Computed values

GGA-PBE run on Fe5Ga3O12 (space group P1) finished: mass density = 5.52 g cm⁻³, formation energy with respect to competing phases = 77 meV atom⁻¹, cohesive energy per atom = 4.90 eV per atom
r²SCAN run on CsBa2Nb3O10 (space group P4/mmm) finished: mean atomic volume = 15.6 A^3/atom [experiment: volume = 15.40 Å³/atom (diffraction)]
r²SCAN run on rhombohedral AgMn3CrSe5 (space group R3m) finished: formation energy = -0.75 eV per atom
HSE run on KTiNbO5 (space group P21/m) finished: computed smallest direct band-gap energy Eg,dir = 4.64 eV [experiment: KTiNbO5 (Pnma): band gap = 3.6 eV (powder)]
r²SCAN+rVV10 run on tetragonal BaY2Mo2O3N4 (space group I4/mmm) finished: mass density = 6.52 g cm⁻³, formation energy with respect to competing phases = 120 meV atom⁻¹, cohesive energy per atom = 6.18 eV per atom, density of states at the Fermi energy = 0.14 per eV per atom
r²SCAN run on Cd2Mn3CrO8 (space group R-3) finished: mean atomic volume = 11.7 A^3/atom
r²SCAN run on orthorhombic CuMnO3F (space group Imma) finished: maximum local magnetic moment = 2.37 μ_B, saturation magnetic polarisation Js = 0.00 T, magnitude of the spin polarisation P at the Fermi energy = 0.0 %, lowest energy among non-FM spin configurations, referenced to FM = -5 meV per magnetic atom
r²SCAN run on MgVO3 (space group Pnma) finished: formation energy = -2.74 eV per atom